Calculated properties

DFT-PBEsol gives LaGdCo6B4 [P6/mmm] a density of 8.856 g/cm³, a mean distance to the nearest neighbour of 2.205 Å, a lattice constant a of 5.034 Å, a lattice constant c of 5.921 Å, a mean distance from Gd to its 20 nearest neighbours of 2.913 Å and a mean distance from La to its 20 nearest neighbours of 2.927 Å.
DFT-r2SCAN predicts that CaB2S4 [Cccm] has an electron effective mass of 0.59 electron masses.
r2SCAN+rVV10 predicts that ordered ZrS1.5Te0.5 [P3m1] has a density of 4.532 g/cm³, a mean distance to the nearest neighbour of 2.621 Å, a lattice constant a of 3.744 Å, a lattice constant c of 12.26 Å and a mean distance from the Zr site to its first shell of neighbours of 2.568 Å.
DFT-r2SCAN gives ordered ZnS0.6Se0.2Te0.2 [R3m] a density of 4.778 g/cm³, a mean distance to the nearest neighbour of 2.379 Å, a lattice constant a of 3.955 Å, a lattice constant c of 48.47 Å and a mean distance from the Zn site to its 4 nearest neighbours of 2.426 Å.
DFT-PBEsol predicts that InGaF6 [R-3] has a static dielectric constant of 6.4.
DFT-HSE06 predicts that SrCu2SiS4 [I-42m] (+1.2% biaxial strain in the (001) plane) (remark: without LO-TO splitting) has a highest zone-center phonon of 527 cm⁻¹.
Experimentally, LiMgPdSn (F-43m) has a volume of 16.54 Å³/atom (diffraction). OFR2 predicts that LiMgPdSn [F-43m] has a volume of 16.6 Å³ per atom.
DFT-PBEsol gives TaWNbRu [F-43m] a density of states within about 0.2 eV of the Fermi level of 0.568 states/eV per atom, a shear modulus (Hill average) of 120.6 GPa, a Young's modulus (Hill average) of 314.2 GPa, an elastic constant C11 of 464.7 GPa, an elastic constant C12 of 164.9 GPa and an elastic constant C44 of 104.3 GPa.
DFT-r2SCAN predicts that ordered Hf0.5Zr0.5Ni2B2 [Cmmm] has a longest distance from B to its first shell of neighbours of 1.779 Å.
DFT-PBEsol predicts that TaAl3 [Pm-3m] has a density of states within about 0.2 eV of the Fermi level of 0.548 states/eV per atom, a mean Fermi velocity of 5.692 10⁵ m/s, a shear modulus (Hill average) of 64.47 GPa, a Young's modulus (Hill average) of 166.4 GPa, an elastic constant C11 of 183.5 GPa and an elastic constant C12 of 106.6 GPa.
SevenNet-0 (machine-learned potential) predicts that BaAu2SiO3Se [P1] has a formation energy of -1.49 eV per atom.
DFT-HSE06 gives ordered Pd2In0.5Ga0.5Al2 [C2/m] (-1% uniaxial strain along [001]) a density of states within about 0.2 eV of the Fermi level of 0.215 states/eV per atom, an energy relative to the unstrained cell of 0.773 meV/atom and a uniaxial stress, positive in tension of -1.491 GPa.
PET-OMAD-S (machine-learned potential) predicts that Mg3Ga [Pm-3m] has a longitudinal speed of sound in a polycrystal of 4.822 km/s, a transverse speed of sound in a polycrystal of 2.678 km/s and an elastic Debye temperature of 326.9 K.
PBEsol+D3(BJ)-ATM gives BeCdO2 [I-42d] (at 12 GPa) a theoretical band gap of 1.66 eV.
DFT (LDA) gives InScO3 [R3c] a bulk modulus of 190 GPa.
Measurements on unstrained CdSnP2 (chalcopyrite, I-42d) find a band gap of 1.17 eV (direct, lowest interband transition A). TASK predicts that chalcopyrite cadmium tin diphosphide [I-42d] (+3% shear strain between [110] and [001]) has a theoretical band gap of 1.31 eV.